{"compound": "Hf2Cr intermetallic", "space_group": "C2/m", "method": "r2SCAN meta-GGA", "volume per atom [Å³/atom]": 18.3}
{"compound": "titanium palladium germanide TiPdGe", "space_group": "P-62m", "system": "+0.8% [0001] uniaxial strain", "method": "SevenNet-l3i5 (machine-learned potential)", "volume per atom [Å³/atom]": 15.9, "expt.": "unstrained TiPdGe (P-62m): volume = 15.52 Å³/atom (293 K, diffraction)"}
{"compound": "silver radium rhenium oxide AgRa2ReO6", "space_group": "Fm-3m", "method": "MS-PBEl", "volume per atom [Å³/atom]": 16.0}
{"compound": "Zn2SiO4-V", "space_group": "Imma", "system": "-1.5% biaxial strain in the (001) plane", "method": "PET-OMAD-S (machine-learned potential)", "volume per atom [Å³/atom]": 9.8, "expt.": "unstrained Zn2SiO4 (Imma): volume = 9.90 Å³/atom (diffraction)"}